Calculated properties

As measured, Zn0.40Cd0.60Te (alloy, F-43m) has a band gap of 1.84 eV (film, 4.5 K, exciton photoluminescence plus binding energy). We ran DFT (r2SCAN) on Zn2Cd3Te5 (Cm, #8) and found that its calculated energy gap is 1.31 eV.
When an InAu2Mg4(10-11) slab (R-3m, #166) (slab thickness = 11.9 Å) is calculated with HISS, the calculated energy gap is 0.00 eV.
We ran HISS on the (001) surface of Au5In2 (C2/c) (3.8 Å film) and found that its calculated energy gap is 0.00 eV.
As measured, bulk MoWC2 (hexagonal, P-6m2) has a band gap of 0 eV (a metal, no gap). We ran DFT-PBEsol on a MoWC2(100) slab (Imm2, #44) (slab thickness = 7.2 Å) and found that its calculated energy gap is 0.00 eV.
We ran hybrid DFT (HSE06) on SnC (P2/m, #10) (remark: doubtful) and found that its calculated energy gap is 0.21 eV.
When a Ni2Fe2Mn(110) slab (P4/mmm, #123) (slab thickness = 3.5 Å) is calculated with hybrid DFT (HSE06), the calculated energy gap is 0.00 eV.
Experimentally, MoFeSr2O6 (I4/m) has a band gap of 0 eV (tetragonal double perovskite, metallic, no gap). When double perovskite MoFeSr2O6 (I4/m, #87) is calculated with PBEsol+DMFT, the calculated energy gap is 0.00 eV.
We ran hybrid DFT (HSE06) on a Zr8CN2(001) slab (C2/m, #12) (slab thickness = 9.7 Å) and found that its calculated energy gap is 0.00 eV.